- Pt2CoNiAl4 (P4/mmm): DFT (PBEsol) mean density of states in a window of roughly ±0.2 eV centred on EF 0.443 states/eV per atom
- PtMn2Fe (Pmmm), on the lattice of FePd2Pt: DFT (PBE) mean density of states in a window of roughly ±0.2 eV centred on EF 1.351 states/eV per atom, avg. Fermi velocity vF 2.206 10⁵ m/s, spin polarisation of the electronic states near the Fermi level -2.43 %, largest on-site spin moment 3.210 Bohr magnetons
- PbSiBi2 (R3m): LAK mean density of states in a window of roughly ±0.2 eV centred on EF 0.426 states/eV per atom, avg. Fermi velocity vF 7.178 10⁵ m/s
- L10 NiFe (P4/mmm), at 10 GPa: DFT (PBE) mean density of states in a window of roughly ±0.2 eV centred on EF 0.624 states/eV per atom, avg. Fermi velocity vF 4.678 10⁵ m/s, largest on-site spin moment 2.554 Bohr magnetons [observed: Fe0.5Ni0.5 (alloy, Fm-3m) at ambient pressure: ordered moment = 2.54 μB (single crystal, for Fe, 300 K, disordered, neutron scattering)]
- WNbN2Cl2 (Cm): PBE+D3(BJ) mean density of states in a window of roughly ±0.2 eV centred on EF 0.303 states/eV per atom
- MnTe (P63/mmc): DFT (PBEsol) (remark: doubtful) mean density of states in a window of roughly ±0.2 eV centred on EF 0.402 states/eV per atom
- PtCo2Ni (P4/mmm): DFT (PBE) mean density of states in a window of roughly ±0.2 eV centred on EF 1.049 states/eV per atom, avg. Fermi velocity vF 3.207 10⁵ m/s, spin polarisation of the electronic states near the Fermi level -67.91 %, largest on-site spin moment 1.806 Bohr magnetons, direction-averaged ωp 6.539 eV, in-plane Drude plasma frequency 6.536 eV
- NiTiSi2 (P4/mmm), +1% uniaxial strain along [001]: DFT (PBEsol) mean density of states in a window of roughly ±0.2 eV centred on EF 0.480 states/eV per atom, elastic strain energy 0.843 meV per atom, uniaxial tensile stress (negative in compression) 2.120 GPa
- ReCl6 (R-3), at 2 GPa: r2SCAN meta-GGA mean density of states in a window of roughly ±0.2 eV centred on EF 0.449 states/eV per atom, spin polarisation of the electronic states near the Fermi level 99.71 %, largest on-site spin moment 0.937 Bohr magnetons
- PdCo2Fe (P4mm): DFT (PBE) mean density of states in a window of roughly ±0.2 eV centred on EF 0.864 states/eV per atom, avg. Fermi velocity vF 3.332 10⁵ m/s, spin polarisation of the electronic states near the Fermi level -63.31 %, largest on-site spin moment 2.859 Bohr magnetons, direction-averaged ωp 6.123 eV, in-plane Drude plasma frequency 6.471 eV
- ordered W0.25Mo0.75N (P2/m), +2.4% biaxial strain in the (010) plane, other dimensions held: DFT (PBEsol) mean density of states in a window of roughly ±0.2 eV centred on EF 0.495 states/eV per atom, elastic strain energy 32.33 meV per atom, mean in-plane stress σ∥ (positive = tensile) 20.64 GPa
- Pd3Au (Pm-3m), on the lattice of AuAg3: revPBE mean density of states in a window of roughly ±0.2 eV centred on EF 1.404 states/eV per atom
- PbSi3C2Ge2 (Cmm2), -3% uniaxial strain along [001]: GFN1-xTB (tight binding) mean density of states in a window of roughly ±0.2 eV centred on EF 0.279 states/eV per atom, elastic strain energy 5.557 meV per atom, uniaxial tensile stress (negative in compression) -3.188 GPa
- ScY (P-6m2), -0.75% uniaxial strain along [0001]: WC mean density of states in a window of roughly ±0.2 eV centred on EF 1.840 states/eV per atom, avg. Fermi velocity vF 2.717 10⁵ m/s
- C54 TiSi2 (Fddd), at 3 GPa: DFT (PBEsol) mean density of states in a window of roughly ±0.2 eV centred on EF 0.358 states/eV per atom, direction-averaged ωp 5.194 eV, orientation-averaged ρλ product 12.10 10⁻¹⁶ Ω m² [observed: TiSi2 (Fddd) at ambient pressure: plasma energy = 4.2 eV (Drude fit to optical constants)]
- Al4NiCu2Ir (Pmm2), on the lattice of IrPt2NiAl4: DFT-LDA mean density of states in a window of roughly ±0.2 eV centred on EF 0.331 states/eV per atom
- Ni2LuB2C (I4/mmm), at 6 GPa: DFT (PBEsol) mean density of states in a window of roughly ±0.2 eV centred on EF 0.479 states/eV per atom
- IrAs (P6_3/mmc): DFT-LDA mean density of states in a window of roughly ±0.2 eV centred on EF 0.550 states/eV per atom, avg. Fermi velocity vF 6.799 10⁵ m/s
- HfTi4CN4 (R3m), -2.25% biaxial strain in the (0001) plane: DFT (PBEsol) mean density of states in a window of roughly ±0.2 eV centred on EF 0.328 states/eV per atom
- NbTiN2 (P-6m2): DFT (PBEsol) mean density of states in a window of roughly ±0.2 eV centred on EF 0.610 states/eV per atom, avg. Fermi velocity vF 2.444 10⁵ m/s
- NiPdMnFe (Pmmm), on the lattice of FePtPdNi: PW91 mean density of states in a window of roughly ±0.2 eV centred on EF 0.978 states/eV per atom, avg. Fermi velocity vF 3.303 10⁵ m/s, spin polarisation of the electronic states near the Fermi level -63.89 %, largest on-site spin moment 3.575 Bohr magnetons
- ordered Ge0.125Sn0.875 (P-43m): r2SCAN meta-GGA mean density of states in a window of roughly ±0.2 eV centred on EF 0.055 states/eV per atom
- NiAuRuAl (Pmmm), at 9 GPa: DFT (PBEsol) mean density of states in a window of roughly ±0.2 eV centred on EF 0.837 states/eV per atom, avg. Fermi velocity vF 2.573 10⁵ m/s
- BaSrRu2O6 (Imm2): PW91 mean density of states in a window of roughly ±0.2 eV centred on EF 0.412 states/eV per atom, spin polarisation of the electronic states near the Fermi level -25.71 %, largest on-site spin moment 1.209 Bohr magnetons
- ordered Cd0.25Zn0.75O (P4/mmm): DFT (PBEsol) (remark: doubtful) mean density of states in a window of roughly ±0.2 eV centred on EF 0.012 states/eV per atom
- Al4Ba (I4/mmm), at 4 GPa: DFT (PBEsol) mean density of states in a window of roughly ±0.2 eV centred on EF 0.247 states/eV per atom
- PtNiGe2 (Pmc21), +2.4% uniaxial strain along [010], other dimensions held: DFT (PBEsol) mean density of states in a window of roughly ±0.2 eV centred on EF 0.305 states/eV per atom, elastic strain energy 5.358 meV per atom, uniaxial tensile stress (negative in compression) 4.889 GPa
- MoWTaAs3 (Amm2): DFT-LDA mean density of states in a window of roughly ±0.2 eV centred on EF 0.517 states/eV per atom
- Co2NiAl6 (P-3m1): DFT-LDA mean density of states in a window of roughly ±0.2 eV centred on EF 0.584 states/eV per atom
- Ni3Pt3CoMn (P-4m2): DFT-LDA mean density of states in a window of roughly ±0.2 eV centred on EF 1.426 states/eV per atom, largest on-site spin moment 2.819 Bohr magnetons, spin polarisation of the electronic states near the Fermi level 40.51 %
- C15 CaAl2 (Fd-3m), at 2 GPa: PBEsol+D3 mean density of states in a window of roughly ±0.2 eV centred on EF 0.441 states/eV per atom
- W2Mo (Fmmm), -3% uniaxial strain along [100]: DFT (PBEsol) mean density of states in a window of roughly ±0.2 eV centred on EF 0.538 states/eV per atom